crystal  symmetry  case  observed  theory  remark  result
SrRhIrGe2  I-4m2, No. 119  -  -  PET-MAD-S 1.6 (machine-learned potential)  -  elastic constant C44 60.28 GPa; Poisson's ratio (Hill average) 0.209; longitudinal speed of sound in a polycrystal 4.289 km/s; transverse speed of sound in a polycrystal 2.602 km/s; elastic Debye temperature 319.8 K
Cr4AlN3  P6_3/mmc, No. 194  -  -  MACE-MPA-0 (machine-learned potential)  -  elastic constant C44 93.01 GPa; Poisson's ratio (Hill average) 0.266; longitudinal speed of sound in a polycrystal 6.648 km/s; transverse speed of sound in a polycrystal 3.751 km/s; elastic Debye temperature 585.0 K
NdRu2AsP  I4mm, No. 107  -  -  PET-OMat-S (machine-learned potential)  -  elastic constant C44 50.87 GPa; Poisson's ratio (Hill average) 0.259; longitudinal speed of sound in a polycrystal 4.750 km/s; transverse speed of sound in a polycrystal 2.709 km/s; elastic Debye temperature 344.5 K
Zn2Hg2STe3  P3m1, No. 156  -  -  r2SCAN  -  elastic constant C44 13.06 GPa; Poisson's ratio (Hill average) 0.341; longitudinal speed of sound in a polycrystal 3.251 km/s; transverse speed of sound in a polycrystal 1.595 km/s; elastic Debye temperature 172.5 K
Nb2Os3Sn2  R3m  -  -  PET-OMat-S (machine-learned potential)  -  elastic constant C44 78.81 GPa; Poisson's ratio (Hill average) 0.323; longitudinal speed of sound in a polycrystal 4.946 km/s; transverse speed of sound in a polycrystal 2.529 km/s; elastic Debye temperature 320.6 K
HgZn3STe3  R3m, No. 160  -  -  Stillinger-Weber (force field)  -  elastic constant C44 20.66 GPa; Poisson's ratio (Hill average) 0.344; longitudinal speed of sound in a polycrystal 3.868 km/s; transverse speed of sound in a polycrystal 1.887 km/s; elastic Debye temperature 210.1 K
Sr4CoAg3  R-3m, No. 166  -  -  PET-OMat-S (machine-learned potential)  not the ground state  elastic constant C44 13.60 GPa; Poisson's ratio (Hill average) 0.279; longitudinal speed of sound in a polycrystal 2.907 km/s; transverse speed of sound in a polycrystal 1.609 km/s; elastic Debye temperature 173.8 K
TlNiScF6  P312, No. 149  -  -  r2SCAN  -  elastic constant C44 13.77 GPa; largest spin moment on one atom 1.756 μB; Poisson's ratio (Hill average) 0.348; longitudinal speed of sound in a polycrystal 3.584 km/s; transverse speed of sound in a polycrystal 1.732 km/s; elastic Debye temperature 226.1 K
HfWSe4  P-3m1, No. 164  -  -  rVV10  -  elastic constant C44 15.69 GPa; Poisson's ratio (Hill average) 0.228
MnNiGe4  P4/mmm, No. 123  -  -  PET-OMat-S (machine-learned potential)  -  elastic constant C44 37.86 GPa; Poisson's ratio (Hill average) 0.334; longitudinal speed of sound in a polycrystal 4.763 km/s; transverse speed of sound in a polycrystal 2.376 km/s; elastic Debye temperature 319.4 K
InAt  Fm-3m, No. 225  -  -  HSE06  -  elastic constant C44 2.94 GPa; Poisson's ratio (Hill average) 0.309; longitudinal speed of sound in a polycrystal 1.916 km/s; transverse speed of sound in a polycrystal 1.008 km/s; elastic Debye temperature 94.23 K
AuAlS2  P4_2/m, No. 84  -  -  PET-OMat-S (machine-learned potential)  -  elastic constant C44 6.64 GPa; Poisson's ratio (Hill average) 0.150; longitudinal speed of sound in a polycrystal 1.964 km/s; transverse speed of sound in a polycrystal 1.260 km/s; elastic Debye temperature 133.6 K
Mn2FeIr2CoGa2  P-4m2, No. 115  -  -  MACE-MPA-0 (machine-learned potential)  -  elastic constant C44 126.1 GPa; Poisson's ratio (Hill average) 0.323; longitudinal speed of sound in a polycrystal 4.947 km/s; transverse speed of sound in a polycrystal 2.530 km/s; elastic Debye temperature 356.6 K
MgPd5Zn2  I4/mmm, No. 139  -  -  PET-MAD-S 1.6 (machine-learned potential)  -  elastic constant C44 76.32 GPa; Poisson's ratio (Hill average) 0.339; longitudinal speed of sound in a polycrystal 4.399 km/s; transverse speed of sound in a polycrystal 2.169 km/s; elastic Debye temperature 296.6 K
Mn4SnC2As  P-6m2  -  -  PET-OMat-S (machine-learned potential)  not the ground state  elastic constant C44 48.12 GPa; Poisson's ratio (Hill average) 0.342; longitudinal speed of sound in a polycrystal 5.806 km/s; transverse speed of sound in a polycrystal 2.843 km/s; elastic Debye temperature 414.9 K
Mn6BGe2  P-62m, No. 189  -  -  SevenNet-l3i5 (machine-learned potential)  doubtful: it relaxed to a cell whose proportions differ from the given one's by over 8%  elastic constant C44 93.44 GPa; Poisson's ratio (Hill average) 0.342; longitudinal speed of sound in a polycrystal 5.266 km/s; transverse speed of sound in a polycrystal 2.578 km/s; elastic Debye temperature 383.2 K
ScIr2Cd  Fm-3m, No. 225  -  -  LDA  -  elastic constant C44 117.6 GPa; Poisson's ratio (Hill average) 0.344; longitudinal speed of sound in a polycrystal 4.646 km/s; transverse speed of sound in a polycrystal 2.266 km/s; elastic Debye temperature 302.1 K
TlRhS2  R3m, No. 160  -  -  BEEF-vdW  -  elastic constant C44 15.57 GPa; Poisson's ratio (Hill average) 0.328; longitudinal speed of sound in a polycrystal 3.595 km/s; transverse speed of sound in a polycrystal 1.820 km/s; elastic Debye temperature 219.1 K
ZnTe  P6_422, No. 181  -  ZnTe (F-43m): Poisson's ratio 0.31, longitudinal speed of sound 3.8 km/s (298 K); ZnTe (zinc blende, F-43m): Debye temperature 215 K (effective value from Lamb-Mössbauer factor, 67Zn Mössbauer recoil-free fraction)  SevenNet-l3i5 (machine-learned potential)  -  elastic constant C44 20.10 GPa; Poisson's ratio (Hill average) 0.325; longitudinal speed of sound in a polycrystal 3.542 km/s; transverse speed of sound in a polycrystal 1.805 km/s; elastic Debye temperature 201.6 K
L12 Ni3Ge  -  -  C44 103 GPa (single crystal)  r2SCAN  -  elastic constant C44 120.7 GPa; Poisson's ratio (Hill average) 0.302; longitudinal speed of sound in a polycrystal 6.081 km/s; transverse speed of sound in a polycrystal 3.240 km/s; elastic Debye temperature 484.3 K
MgTlAlTe4  I-4, No. 82  on the lattice of MgInAlTe4  -  PET-OMAD-S (machine-learned potential)  -  elastic constant C44 19.23 GPa; Poisson's ratio (Hill average) 0.283; longitudinal speed of sound in a polycrystal 2.890 km/s; transverse speed of sound in a polycrystal 1.590 km/s; elastic Debye temperature 165.0 K
MgY2HfO6  R-3, No. 148  -  -  SevenNet-l3i5 (machine-learned potential)  -  elastic constant C44 41.79 GPa; Poisson's ratio (Hill average) 0.243; longitudinal speed of sound in a polycrystal 5.462 km/s; transverse speed of sound in a polycrystal 3.184 km/s; elastic Debye temperature 447.6 K
Mg4ScAg5  P4/mmm, No. 123  -  -  PET-OMat-S (machine-learned potential)  -  elastic constant C44 43.35 GPa; Poisson's ratio (Hill average) 0.311; longitudinal speed of sound in a polycrystal 4.108 km/s; transverse speed of sound in a polycrystal 2.153 km/s; elastic Debye temperature 268.9 K
ScPd6Si2  P-62m  -  -  PET-MAD-S 1.6 (machine-learned potential)  -  elastic constant C44 63.24 GPa; Poisson's ratio (Hill average) 0.391; longitudinal speed of sound in a polycrystal 4.669 km/s; transverse speed of sound in a polycrystal 1.973 km/s; elastic Debye temperature 269.6 K
Ta4Mo3  I4/mmm  -  -  EAM (force field)  -  elastic constant C44 96.15 GPa; Poisson's ratio (Hill average) 0.327; longitudinal speed of sound in a polycrystal 4.775 km/s; transverse speed of sound in a polycrystal 2.423 km/s; elastic Debye temperature 315.0 K
HgCd6Te7  I-4m2  -  -  MACE-MPA-0 (machine-learned potential)  -  elastic constant C44 17.82 GPa; Poisson's ratio (Hill average) 0.338; longitudinal speed of sound in a polycrystal 2.956 km/s; transverse speed of sound in a polycrystal 1.462 km/s; elastic Debye temperature 146.8 K
Ru3Ag2Cu2  I4mm, No. 107  -  -  SevenNet-0 (machine-learned potential)  -  elastic constant C44 40.94 GPa; Poisson's ratio (Hill average) 0.413; longitudinal speed of sound in a polycrystal 4.277 km/s; transverse speed of sound in a polycrystal 1.644 km/s; elastic Debye temperature 228.0 K
Ru3CoNiAl5  P4mm  -  -  PET-OMat-S (machine-learned potential)  -  elastic constant C44 112.9 GPa; Poisson's ratio (Hill average) 0.267; longitudinal speed of sound in a polycrystal 6.586 km/s; transverse speed of sound in a polycrystal 3.713 km/s; elastic Debye temperature 523.9 K
NaCl-type CuO  -  -  CuO (C2/c): Poisson's ratio 0.31 (polycrystal, measured elastic data extrapolated to full density), Debye temperature 390 K (calorimetric, low-temperature heat capacity)  LDA+U  -  elastic constant C44 59.02 GPa; Poisson's ratio (Hill average) 0.429; longitudinal speed of sound in a polycrystal 5.919 km/s; transverse speed of sound in a polycrystal 2.086 km/s; elastic Debye temperature 345.5 K
Ba2Mg4PbSn3  P-4m2, No. 115  -  -  PET-OMat-S (machine-learned potential)  -  elastic constant C44 14.90 GPa; Poisson's ratio (Hill average) 0.279; longitudinal speed of sound in a polycrystal 3.403 km/s; transverse speed of sound in a polycrystal 1.885 km/s; elastic Debye temperature 200.8 K
TaRuNi4  F-43m, No. 216  -  -  r2SCAN  -  elastic constant C44 133.6 GPa; largest spin moment on one atom 0.618 μB; Poisson's ratio (Hill average) 0.282; longitudinal speed of sound in a polycrystal 5.965 km/s; transverse speed of sound in a polycrystal 3.288 km/s; elastic Debye temperature 477.1 K
FeRh2In3  P4/mmm, No. 123  -  -  PET-OMat-S (machine-learned potential)  not the ground state  elastic constant C44 61.71 GPa; Poisson's ratio (Hill average) 0.353